orthorhombic Al<sub>2</sub>GaAs<sub>3</sub>(010) surface (Imm2, no. 44), d<sub>slab</sub> = 18.1 Å by r2SCAN => ionisation energy 5.4 eV
trigonal Si<sub>2</sub>CGe (P3m1, no. 156) by RPBE => DOS within ~0.2 eV of E<sub>F</sub> 0.163 states/eV per atom
monoclinic RhNiAs<sub>2</sub>Se<sub>6</sub> (C2, no. 5) by r²SCAN+rVV10 (remark: doubtful: it includes the strain energy of another functional's geometry) => E<sub>f</sub> -0.2 eV per atom
monoclinic SnPb<sub>4</sub>S<sub>5</sub> (C2/m, no. 12) by PBE0 (remark: doubtful: the step to a band edge, which was taken from another method's bands, may not hold here) => calculated E<sub>g</sub> 1.1 eV; vs measured: Pb0.8Sn0.2S (alloy, Pnma): band gap = 1.22 eV (295 K, diffuse reflectance)
tetragonal CdAg<sub>2</sub>Li (P4/mmm, no. 123) by PET-MAD-S 1.6 (machine-learned potential) => polycrystalline shear modulus in the Voigt-Reuss-Hill approximation 19.40 GPa, Hill-averaged Young's modulus 52.68 GPa, single-crystal elastic constant C11 66.18 GPa, single-crystal elastic constant C12 58.40 GPa, single-crystal elastic constant C13 57.47 GPa, single-crystal elastic constant C33 80.18 GPa
NiRuSi<sub>2</sub>, (110)-oriented film, thickness of about 8 Å, with substitution of the outermost Ru by Co by PBE => DOS within ~0.2 eV of E<sub>F</sub> 0.508 states/eV per atom
C40 tantalum disilicide(0001) surface (P6<sub>2</sub>22, no. 180), d<sub>slab</sub> = 11.0 Å by r²SCAN+SOC => DOS within ~0.2 eV of E<sub>F</sub> 0.666 states/eV per atom
tetragonal Al<sub>2</sub>CuRh (P4/mmm, no. 123), neutral Va<sub>Al</sub> defect, calculated in a cell of 32 atoms by PBE => average outward relaxation of the first-neighbor shell around the defect -0.050 Å, largest host-atom relaxation distance 0.163 Å
trigonal Ge<sub>3</sub>Si (P3m1, no. 156), neutral Va<sub>Ge</sub> defect (site 6 of 6), 32-site supercell, μ_Ge at the Ge-rich limit by PBEsol (remark: doubtful) => E<sub>f</sub> 2.2 eV
orthorhombic Zn<sub>3</sub>TeN<sub>4</sub> (Pmn2<sub>1</sub>, no. 31) by PBEsol => density ρ 6.294 g/cm3, nearest-neighbor distance averaged over all atoms 1.982 Å, lattice parameter a 6.560 Å, lattice parameter b 5.687 Å, lattice parameter c 5.371 Å, mean Te–neighbor distance (4 nearest neighbors) 1.959 Å
gamma-HMnO<sub>2</sub> (P2<sub>1</sub>/c, no. 14), Cl<sub>O</sub> defect (3-fold site), site fraction 1/16 by PBEsol (remark: doubtful: the moment doesn't fit the electron count, so bands are partly filled on this k-mesh) => calculated largest spacing between adjacent energy levels near the Fermi level 0.275 eV, calculated electronic gap between occupied and empty levels 0.000 eV
orthorhombic Bi<sub>2</sub>Pd<sub>2</sub>RbCs<sub>3</sub>As<sub>2</sub> (Amm2, no. 38) by PBE => conduction-band effective mass 0.25 mₑ
hexagonal boron phosphide (BP) (P6<sub>3</sub>/mmc, no. 194), nanosheet, thickness 1 layer by r2SCAN => ionisation energy 5.3 eV
rhombohedral NiFeAs<sub>4</sub>(11-20) surface (R-3m, no. 166), d<sub>slab</sub> = 4.1 Å by PET-OMat-S (machine-learned potential) => surface energy γ 0.5 J/m2
tetragonal LiInO (P4/mmm, no. 123) by PW91 => DOS within ~0.2 eV of E<sub>F</sub> 0.160 states/eV per atom
orthorhombic ReTa (Cmmm, no. 65), Sc<sub>Ta</sub> defect, site fraction 1/16 by PBEsol => DOS within ~0.4 eV of E<sub>F</sub> 0.506 states/eV per atom
Ta2VC3 (Immm) by PET-OMat-S (machine-learned potential) (remark: without LO-TO splitting) => highest Γ-point phonon frequency 688 cm^-1
monoclinic Al<sub>2</sub>Ga<sub>3</sub>AsSb<sub>4</sub> (Cm, no. 8) by PBEsol => average volume per atom 28 Å³/atom
monoclinic AlNO<sub>4</sub> (P2<sub>1</sub>, no. 4) by PBEsol => shortest interatomic contact 1.352 Å
tetragonal LiRbS(100) surface (P4/nmm, no. 129), d<sub>slab</sub> = 10.9 Å by PBE => ionisation energy 3.6 eV
Nb3Bi (Pm-3n) by SevenNet-0 (machine-learned potential) => polycrystalline shear modulus in the Voigt-Reuss-Hill approximation 29.02 GPa, Hill-averaged Young's modulus 80.65 GPa, single-crystal elastic constant C11 196.3 GPa, single-crystal elastic constant C12 84.92 GPa, single-crystal elastic constant C44 18.16 GPa, Poisson's ratio from the Hill-averaged bulk and shear moduli 0.390
rhombohedral zirconium monobromide (ZrBr) (R-3m, no. 166), nanosheet, thickness 1 layer by rev-vdW-DF2 => E<sub>f</sub> -1.2 eV per atom
rhombohedral GeBi<sub>2</sub>Te<sub>4</sub> (R3m, no. 160) by r²SCAN+rVV10 => orientationally averaged effective hole mass (harmonic average) 0.647 mₑ
cubic strontium selenide (SrSe) (Fm-3m, no. 225), neutral Va<sub>Sr</sub> defect, calculated in a cell of 32 atoms by PBEsol+D3 (remark: doubtful: the moment doesn't fit the electron count, so bands are partly filled on this k-mesh) => total magnetic moment per cell 1.38 Bohr magnetons, largest local magnetic moment (spin contribution) 0.166 Bohr magnetons